Calculated properties

We ran HSEsol on the Nb4TaCN4 (1 1 0) surface (I4mm, No. 107) (d_slab = 8.8 Å) and found that its density of states within about 0.2 eV of the Fermi level is 0.340 states/eV per atom.
When the (001) surface of LuB12 (Fm-3m) (11.1 Å film) is calculated with r2SCAN+rVV10, the density of states within about 0.2 eV of the Fermi level is 0.159 states/eV per atom.
We ran BEEF-vdW on the (001) surface of Ti2As (I4/mmm) (7.0 Å film) and found that its density of states within about 0.2 eV of the Fermi level is 1.310 states/eV per atom.
When the (0 0 1) face of Sc2NiAl4Si2 (scandium nickel aluminum silicide) (I4/mmm, No. 139) (d_slab = 9.3 Å) is calculated with DFT-PBEsol, the density of states within about 0.2 eV of the Fermi level is 0.642 states/eV per atom.
We ran SOGGA on the (1 0 0) face of Pt-Pb compound PtPb2 (I4/mcm, No. 140) (d_slab = 10.5 Å) and found that its density of states within about 0.2 eV of the Fermi level is 0.642 states/eV per atom.
When the (0 0 1) face of Mo-Rh compound MoRh2 (Pnma, No. 62) (d_slab = 12.3 Å) is calculated with DFT-HSE06, the density of states within about 0.2 eV of the Fermi level is 0.487 states/eV per atom.
When the (0 1 0) face of BaAgF6 (barium silver fluoride) (C2/m, No. 12) (d_slab = 3.8 Å) is calculated with r2SCAN+D3(BJ), the density of states within about 0.2 eV of the Fermi level is 0.397 states/eV per atom.
When the (001) surface of MoAl4 (I4/m) (10.5 Å film) is calculated with TM, the density of states within about 0.2 eV of the Fermi level is 0.489 states/eV per atom.
We ran DFT (LDA) on the (1 1 0) face of CaP3 (calcium phosphide) (C2/m, No. 12) (d_slab = 10.6 Å) and found that its density of states within about 0.2 eV of the Fermi level is 0.430 states/eV per atom.
We ran DFT-r2SCAN on the (110) surface of Nb2WMo (Fm-3m) (9.0 Å film) and found that its density of states within about 0.2 eV of the Fermi level is 0.854 states/eV per atom.
When the (1 0 0) face of Sr-Ag-Zn compound SrAg2Zn2 (P4/nmm, No. 129) (d_slab = 6.7 Å) is calculated with DFT-r2SCAN, the density of states within about 0.2 eV of the Fermi level is 0.395 states/eV per atom.
When the (1 1 0) face of Sc-Ru-Ni compound Sc3Ru2Ni (P4/mmm, No. 123) (d_slab = 6.7 Å) is calculated with WC, the density of states within about 0.2 eV of the Fermi level is 0.852 states/eV per atom.
We ran DFT-r2SCAN on SrPd2Si2 (strontium palladium silicide) (I4/mmm, No. 139) and found that its density of states within about 0.2 eV of the Fermi level is 0.540 states/eV per atom.
When the Mg-Ti-Au compound Mg2TiAu3 (P4/mmm, No. 123) is calculated with mBEEF, the density of states within about 0.2 eV of the Fermi level is 0.458 states/eV per atom, the spin polarisation near the Fermi level is 13.72 % and the largest spin moment on one atom is 0.966 μB.
When Zr4NiGe (zirconium nickel germanide) (I422, No. 97) is calculated with DFT-r2SCAN, the density of states within about 0.2 eV of the Fermi level is 1.095 states/eV per atom.
When the (1 0 0) face of Fe-Co compound Fe7Co (I4/mmm, No. 139) (d_slab = 5.9 Å) is calculated with DFT-HSE06, the density of states within about 0.2 eV of the Fermi level is 0.299 states/eV per atom, the spin polarisation near the Fermi level is -37.48 % and the largest spin moment on one atom is 3.233 μB.
We ran DFT-PBEsol on GaIn3NAs3 (Cm, No. 8) and found that its density of states within about 0.2 eV of the Fermi level is 0.105 states/eV per atom, its shear modulus (Hill average) is 28.65 GPa, its Young's modulus (Hill average) is 75.30 GPa, its Poisson's ratio (Hill average) is 0.314, its Vickers hardness (empirical estimate) is 4.326 GPa and its longitudinal speed of sound in a polycrystal is 4.251 km/s.
When the Hf-Zr-Zn compound HfZr2Zn3 (P4/mmm, No. 123) is calculated with r2SCAN+rVV10, the density of states within about 0.2 eV of the Fermi level is 0.213 states/eV per atom.
When the (1 0 0) face of Sc-Hf-Zn compound ScHf2Zn9 (C2/m, No. 12) (d_slab = 4.2 Å) is calculated with DFT (LDA), the density of states within about 0.2 eV of the Fermi level is 0.979 states/eV per atom.
When the (1 1 0) face of Cr-Rh compound CrRh4 (I4/m, No. 87) (d_slab = 12.6 Å) is calculated with v2-sregTM, the density of states within about 0.2 eV of the Fermi level is 1.210 states/eV per atom, the spin polarisation near the Fermi level is 17.83 % and the largest spin moment on one atom is 2.289 μB.
We ran DFT-r2SCAN on the (11-20) surface of SrCu (R-3m) (6.4 Å film) and found that its density of states within about 0.2 eV of the Fermi level is 0.580 states/eV per atom.
We ran DFT-r2SCAN on VGa3 (I4/mmm) and found that its density of states within about 0.2 eV of the Fermi level is 0.193 states/eV per atom and its mean Fermi velocity is 2.159 10⁵ m/s.
Experiment gives VPd3 (I4/mmm) a shear modulus of 75.5 GPa (ultrasonic sound velocities at 10 MHz). When the V-Pd compound VPd3 (P63/mmc, No. 194) is calculated with DFT-PBEsol, the density of states within about 0.2 eV of the Fermi level is 0.834 states/eV per atom, the spin polarisation near the Fermi level is 53.16 %, the shear modulus (Hill average) is 76.51 GPa, the Young's modulus (Hill average) is 205.2 GPa, the elastic constant C11 is 343.5 GPa and the elastic constant C12 is 155.5 GPa.
We ran DFT (LDA) on the Fe-Pt-Au compound Fe2PtAu (P4/mmm, No. 123) and found that its density of states within about 0.2 eV of the Fermi level is 0.778 states/eV per atom, its mean Fermi velocity is 3.738 10⁵ m/s, its spin polarisation near the Fermi level is -56.26 % and its largest spin moment on one atom is 2.834 μB.
We ran DFT-PBEsol on the Sc2AsS (10-10) surface (R-3m, No. 166) (d_slab = 10.8 Å) and found that its density of states within about 0.2 eV of the Fermi level is 0.574 states/eV per atom.
We ran DFT-r2SCAN on the (10-10) face of Ta-Pd compound TaPd3 (P63/mmc, No. 194) (d_slab = 14.2 Å) and found that its density of states within about 0.2 eV of the Fermi level is 0.549 states/eV per atom.
We ran DFT-PBEsol on the (1 1 0) face of Au-Cu compound AuCu4 (I4/mmm, No. 139) (d_slab = 3.8 Å) and found that its density of states within about 0.2 eV of the Fermi level is 0.373 states/eV per atom.
We ran MS-PBEl on the (10-10) surface of Mg3Y3PtPd2 (P-62m) (12.6 Å film) and found that its density of states within about 0.2 eV of the Fermi level is 0.808 states/eV per atom.
We ran DFT-PBEsol on Ca2CuGe2 (calcium copper germanide) (C2/m, No. 12) and found that its density of states within about 0.2 eV of the Fermi level is 0.334 states/eV per atom, its shear modulus (Hill average) is 44.41 GPa, its Young's modulus (Hill average) is 107.7 GPa, its Poisson's ratio (Hill average) is 0.212, its longitudinal speed of sound in a polycrystal is 5.114 km/s and its transverse speed of sound in a polycrystal is 3.092 km/s.
When the (10-10) face of Ta-Ir-Rh compound TaIrRh (P63/mmc, No. 194) (d_slab = 7.6 Å) is calculated with DFT-r2SCAN, the density of states within about 0.2 eV of the Fermi level is 0.662 states/eV per atom.
When the Ti-Ta-Rh compound Ti2TaRh3 (P4/mmm, No. 123) is calculated with DFT-PBEsol, the density of states within about 0.2 eV of the Fermi level is 0.987 states/eV per atom, the shear modulus (Hill average) is 69.73 GPa, the Young's modulus (Hill average) is 189.9 GPa, the elastic constant C11 is 350.1 GPa, the elastic constant C12 is 135.1 GPa and the elastic constant C13 is 198.3 GPa.
We ran WC on the (1 1 0) face of Mg-Zr-Ti compound Mg2ZrTi (P4mm, No. 99) (d_slab = 4.2 Å) and found that its density of states within about 0.2 eV of the Fermi level is 1.222 states/eV per atom.